Simulation summary

NaBaOs$_4$P$_4$ (space group #65) | r²SCAN | average volume per atom: 19.5 Å3/atom
K$_2$SnI$_4$ (space group #12) | r²SCAN | average volume per atom: 49.3 Å3/atom
NaGaCr$_2$O$_8$ (space group #12) | r²SCAN | average volume per atom: 13.1 Å3/atom
TlI-type SnS | HSE06 | average volume per atom: 24.6 Å3/atom; vs measured: SnS (Pnma): volume = 24.31 Å³/atom (diffraction)
tetragonal AgI | r2SCAN+D4 | average volume per atom: 31.8 Å3/atom; vs measured: AgI (P6mm): volume = 34.45 Å³/atom (diffraction)
CaPb (space group #123) | r2SCAN+rVV10 | average volume per atom: 28.9 Å3/atom
Ba(ClO$_2$)(IO$_3$) (space group #8), spin-unpolarized | r²SCAN | average volume per atom: 19.5 Å3/atom
MgTcP (space group #129) | r²SCAN | average volume per atom: 16.1 Å3/atom
Ra2Pt2Hg (space group Immm) | r²SCAN | average volume per atom: 28.9 Å3/atom
InTaSeS (space group #156) | r²SCAN | average volume per atom: 22.4 Å3/atom
NaLaMgWO$_6$ (space group #146) | r²SCAN | average volume per atom: 12.0 Å3/atom; vs measured: NaLaMgWO6 (C2/m): volume = 12.05 Å³/atom (diffraction)
Lu(OH)3 (space group P63/m) | r²SCAN | average volume per atom: 8.2 Å3/atom
K2BaPb (space group P63/mmc) | r2SCAN+rVV10 | average volume per atom: 47.2 Å3/atom
BiInS$_2$ (space group #166) | r2SCAN+rVV10 | average volume per atom: 25.6 Å3/atom
ScMgRhPt (space group F-43m) | r²SCAN | average volume per atom: 16.0 Å3/atom
LiBePdBr$_5$ (space group #8) | r2SCAN+rVV10 | average volume per atom: 25.4 Å3/atom